Calculated properties

crystal & symmetry & system & method & remark & result & experimental value \\
\hline
Hf3Si3N8 & C2 & - & r2SCAN & doubtful & directional harmonic mean hole mass ⟨1/mh*⟩⁻¹ 3.542 mₑ & - \\
hexagonal diamond silicon & P6_3/mmc & - & GFN1-xTB (tight binding) & - & volume 22.0 Å³/atom & Si (Fd-3m): volume = 20.02 Å³/atom (diffraction) \\
Al6TeSe3S2 & - & ultrathin sheet, on the lattice of Ga6TeSe3S2 & BLYP+D3 & doubtful & ionization potential 5.40 eV & - \\
GaN & P63/mmc & - & GW (G0W0 from PBE) & - & computed direct gap Eg,dir 2.669 eV & GaN (wurtzite, P63mc): band gap = 3.4 eV (at Γ) \\
ordered W0.5Mo0.5O3 & P2_1/m & P21/m order with 33% unlike pairs & rev-vdW-DF2 & - & mass density 6.124 g cm⁻³; avg. NN distance rNN 1.788 Å; unit-cell edge length a 3.842 Å; lattice parameter b 3.739 Å; c 14.19 Å; β (conventional cell) 91.68 degrees & - \\
orthorhombic nickel germanide & - & - & MS2 & - & density of states within about 0.2 eV of the Fermi energy 0.289 states/eV per atom & - \\
B2 W0.5Mo0.5 & - & started as P4/mmm & revPBE & - & formation energy -0.01 eV atom⁻¹ & - \\
MgZn2O3 & P3m1 & - & r2SCAN & - & volume 11.9 Å³/atom & - \\
B1 zinc(II) oxide & - & -0.5% biaxial strain in the (001) plane & PBEsol & - & volume 9.7 Å³/atom & unstrained ZnO (P63mc): volume = 11.90 Å³/atom (293 K, diffraction) \\
barium hexafluorostannate & R-3 & -0.75% biaxial strain in the (0001) plane & PBE & - & E(ε) − E(0) 0.483 meV per atom; mean in-plane normal stress in the tension-positive convention -0.500 GPa & - \\
InSnTe2 & P4/mmm & - & LAK & - & formation energy -0.24 eV atom⁻¹ & - \\
4H-zinc sulphide & - & started as P63mc (form 1) & PBE & - & static εr 9.3 & ZnS (F-43m): static permittivity = 8.9 (300 K, oscillator fit to infrared reflectivity) \\
LaRhGa3 & I4mm & - & rev-vdW-DF2 & - & density of states within about 0.2 eV of the Fermi energy 0.609 states/eV per atom & - \\
Fe3NiSi8 & Pmmm & - & MACE-MPA-0 (machine-learned potential) & - & formation energy -0.34 eV atom⁻¹ & - \\
MnTe & Fm-3m & - & CHGNet 0.3.0 (machine-learned potential) & - & VRH shear modulus G 16.78 GPa; Hill Young's modulus EH 42.82 GPa; stiffness matrix element C11 83.49 GPa; stiffness matrix element C12 5.96 GPa; stiffness matrix element C44 8.82 GPa; ν (Hill average) 0.276 & MnTe (F-43m): Young's modulus = 34 GPa (film, nanoindentation on the) \\
CoRu3Si4 & Pm & on the lattice of CoNi3Si4 & LDA & - & density of states within about 0.2 eV of the Fermi energy 0.649 states/eV per atom & - \\
PtNiSi2 & P4mm & - & PET-OMat-S (machine-learned potential) & - & volume 13.3 Å³/atom & - \\
AuAlSb4O12 & P2/m & -0.8% biaxial strain in the (010) plane & PBE & - & E(ε) − E(0) 0.860 meV per atom; mean in-plane normal stress in the tension-positive convention -1.359 GPa & - \\
PbF2 & Fm-3m & - & PBEsol & - & lowest optical-branch frequency at the BZ center (negative for an imaginary mode) 113.5 cm⁻¹; relative permittivity εr (electronic contribution, averaged over directions) 3.401; direction-averaged n(0) 1.844; Δn (ne − no) 0.000 & electronic permittivity = 2.9 (fluorite, approximate value), refractive index = 1.767 (CaF2 type, at 589 nm) \\
lanthanum lutetium oxide & P3m1 & - & PBEsol & - & stiffness matrix element C33 158.7 GPa; stiffness matrix element C44 73.50 GPa; ν (Hill average) 0.397; longitudinal sound velocity vl (polycrystalline) 4.565 km/s; transverse acoustic velocity vT in polycrystalline form 1.886 km/s; θD from elastic constants 262.9 K & - \\
51R-silicon carbide & - & - & PBE & - & unit-cell edge length a 3.095 Å; c 129.1 Å; mass density 3.172 g cm⁻³; avg. NN distance rNN 1.895 Å; d_min(Si–any atom) 1.894 Å & a = 3.073 Å (51R(1), hexagonal axes), density = 3.218 g/cm³ (51R, 300 K) \\
caesium selenide & P6_3/mmc & - & LDA & - & computed VBM–CBM gap 2.09 eV & - \\
Sr3Hf2SnO9 & P4/mmm & at 7.5 GPa & PBE & - & directional harmonic mean hole mass ⟨1/mh*⟩⁻¹ 1.296 mₑ & - \\
TiTaNbMo3 & Cmm2 & - & LDA & - & unit-cell edge length a 3.168 Å; lattice parameter b 4.533 Å; c 13.13 Å; mass density 10.74 g cm⁻³; avg. NN distance rNN 2.686 Å & - \\